{"formula": "P1 Si1 Ti1", "sg": "P4/nmm, tetragonal", "xc": "GGA-PBEsol", "cell volume per atom [A^3/atom]": 14.4}
{"formula": "La3 Ni2 O6", "sg": "I4/mmm, tetragonal", "xc": "MACE-MPA-0 (machine-learned potential)", "cell volume per atom [A^3/atom]": 14.6, "experimental value": "volume 13.83 Å³/atom (298 K, diffraction)"}
{"formula": "cubic perovskite SrTaO3", "sg": "Pm-3m", "xc": "HSE", "cell volume per atom [A^3/atom]": 13.0}
{"formula": "Cu6 Pd2 Ru1", "sg": "Immm, orthorhombic", "xc": "PET-OMat-S (machine-learned potential)", "cell volume per atom [A^3/atom]": 12.9}
{"formula": "Cu2TlSe2", "sg": "I4/mmm", "xc": "GGA-PBEsol", "cell volume per atom [A^3/atom]": 20.2}
{"formula": "Li2 Si1 Sr1 Te4", "sg": "I222, orthorhombic", "xc": "SOGGA", "cell volume per atom [A^3/atom]": 28.5}
{"formula": "In1 Mn1 Ti2", "sg": "P4/mmm, tetragonal", "xc": "MACE-MPA-0 (machine-learned potential)", "remark": "doubtful: it relaxed to a cell whose proportions differ from the given one's by over 8%", "cell volume per atom [A^3/atom]": 16.1}
{"formula": "Ir3 Mn1", "sg": "I4/mmm, tetragonal", "case": "magnetic configuration: parallel", "xc": "r²SCAN", "remark": "doubtful", "cell volume per atom [A^3/atom]": 13.9}
{"formula": "Y2 Zn17", "sg": "R-3m, rhombohedral", "case": "(0001) plane strained biaxially by -1.2%", "xc": "BEEF-vdW", "cell volume per atom [A^3/atom]": 16.1, "experimental value": "unstrained Y2 Zn17 (R-3m): volume 16.07 Å³/atom (diffraction)"}
{"formula": "Ag1 In4 Ni2", "sg": "R-3m, rhombohedral", "xc": "GGA-PBEsol", "cell volume per atom [A^3/atom]": 19.5}
{"formula": "As1 Sc4 Te4", "sg": "C2/m, monoclinic", "xc": "PET-OMAD-S (machine-learned potential)", "cell volume per atom [A^3/atom]": 25.4}
{"formula": "Br3 Cs2 Tl1", "sg": "Immm, orthorhombic", "xc": "r²SCAN", "cell volume per atom [A^3/atom]": 44.7}
{"formula": "Cd1 Hg1 Se5 Zn3", "sg": "Imm2, orthorhombic", "case": "(001) plane strained biaxially by +3%", "xc": "r²SCAN", "cell volume per atom [A^3/atom]": 25.7}
{"formula": "Cd1 Pb5 Sn2 Te8", "sg": "Cm, monoclinic", "xc": "r²SCAN", "cell volume per atom [A^3/atom]": 33.4}
{"formula": "Ta1 V8", "sg": "I4/mmm, tetragonal", "xc": "r²SCAN", "cell volume per atom [A^3/atom]": 13.9}
{"formula": "Co4 Cu1 Mn1 Sn2", "sg": "P4/mmm, tetragonal", "xc": "HSE", "remark": "doubtful: the cell isn't fully relaxed", "cell volume per atom [A^3/atom]": 14.8}
{"formula": "Ruddlesden–Popper Li2SrNb2O7", "sg": "I4/mmm, tetragonal", "case": "(001) plane strained biaxially by -1%", "xc": "r²SCAN", "cell volume per atom [A^3/atom]": 11.7, "experimental value": "unstrained Li2SrNb2O7 (I4/mmm): volume 11.76 Å³/atom (diffraction)"}
{"formula": "Si2 Ti2 Zr1", "sg": "P4/mbm, tetragonal", "xc": "r²SCAN", "cell volume per atom [A^3/atom]": 16.3}
{"formula": "Ge2 Se1 Sn2 Te3", "sg": "Pm, monoclinic", "case": "+1.6% uniaxial deformation along [010]", "xc": "rev-vdW-DF2", "cell volume per atom [A^3/atom]": 29.1}
{"formula": "In6S2Te7", "sg": "C2/m", "xc": "r²SCAN", "cell volume per atom [A^3/atom]": 30.6}
{"formula": "Rb2LiAlH6", "sg": "Fm-3m", "xc": "LDA", "cell volume per atom [A^3/atom]": 12.1}
{"formula": "Ge2 Sb2 Se5", "sg": "P-3m1, trigonal", "case": "+0.5% uniaxial deformation along [1-100]", "xc": "rev-vdW-DF2", "cell volume per atom [A^3/atom]": 25.3}
{"formula": "C1 S2", "sg": "R-3c, rhombohedral", "case": "at 1 GPa", "xc": "PET-OMat-S+D3(BJ) (machine-learned potential)", "cell volume per atom [A^3/atom]": 23.4}
{"formula": "Ge1 Ni1 Zr4", "sg": "P4/mcc, tetragonal", "case": "at 6 GPa", "xc": "SevenNet-l3i5 (machine-learned potential)", "cell volume per atom [A^3/atom]": 18.7}
{"formula": "Sr2Pd3Ag4", "sg": "Fmmm", "xc": "MACE-MPA-0 (machine-learned potential)", "cell volume per atom [A^3/atom]": 21.2}
{"formula": "In4NAs3", "sg": "P3m1", "xc": "r²SCAN", "cell volume per atom [A^3/atom]": 25.0}
{"formula": "Pb3Mg2Se2Te3", "sg": "Immm", "xc": "r²SCAN", "cell volume per atom [A^3/atom]": 29.5}
{"formula": "Cr5 Ga2 Ti1", "sg": "P-4m2, tetragonal", "case": "+3% uniaxial deformation along [100]", "xc": "PET-OMat-S (machine-learned potential)", "cell volume per atom [A^3/atom]": 13.0}
{"formula": "MoSiC2", "sg": "R3m", "xc": "GGA-PBEsol", "cell volume per atom [A^3/atom]": 11.4}
{"formula": "Al5 Co1 Ni1 Ru3", "sg": "P4mm, tetragonal", "case": "at 8 GPa", "xc": "MACE-MPA-0 (machine-learned potential)", "cell volume per atom [A^3/atom]": 12.5}
{"formula": "Co2 Ga3 Mn1", "sg": "P4/mmm, tetragonal", "xc": "MACE-MPA-0 (machine-learned potential)", "cell volume per atom [A^3/atom]": 12.6}
{"formula": "In5 Sn2", "sg": "C2/m, monoclinic", "xc": "r²SCAN", "cell volume per atom [A^3/atom]": 26.7}